Simulation summary

When MnB (space group I41/amd) is calculated with PET-OMat-S (machine-learned potential), the average volume per atom is 8.3 Å^3/atom. Measurements on MnB (Pnma) find a volume of 8.59 Å³/atom (300 K, diffraction).
We ran MS2 on Ga2AlAs3 (space group I-4m2) (-1.2% biaxial strain in the (001) plane) and found that its average volume per atom is 22.4 Å^3/atom.
When Nb2AlN (space group P63/mmc) is calculated with r2SCAN, the average volume per atom is 13.9 Å^3/atom.
We ran rVV10 on TaPtSSe3 (space group P3m1) and found that its average volume per atom is 22.4 Å^3/atom.
When Ba6ZrO8 (space group Fm-3m) is calculated with rigid-ion Morse (force field), the average volume per atom is 21.1 Å^3/atom.
When YN2 (space group Fm-3m) is calculated with LDA, the average volume per atom is 13.1 Å^3/atom.
When body-centered cubic Nb is calculated with EAM (force field), the average volume per atom is 18.1 Å^3/atom. Experimentally, Nb (Im-3m) has a volume of 18.56 Å³/atom (diffraction).
When LaGa6Al (space group P4/mmm) is calculated with PET-OMat-S (machine-learned potential), the average volume per atom is 20.6 Å^3/atom.
We ran r²SCAN0 on monoclinic Cu2SiS3 (space group Cc) and found that its average volume per atom is 17.6 Å^3/atom.
When TiMo5 (space group Cmmm) is calculated with HSE06, the average volume per atom is 15.4 Å^3/atom.
When Ni3AgIn4 (space group P4/mmm) (P4/mmm order with 50% unlike pairs) is calculated with AM05, the average volume per atom is 16.2 Å^3/atom.
When HfSi6C3Ge4 (space group R3m) is calculated with r2SCAN, the average volume per atom is 17.0 Å^3/atom.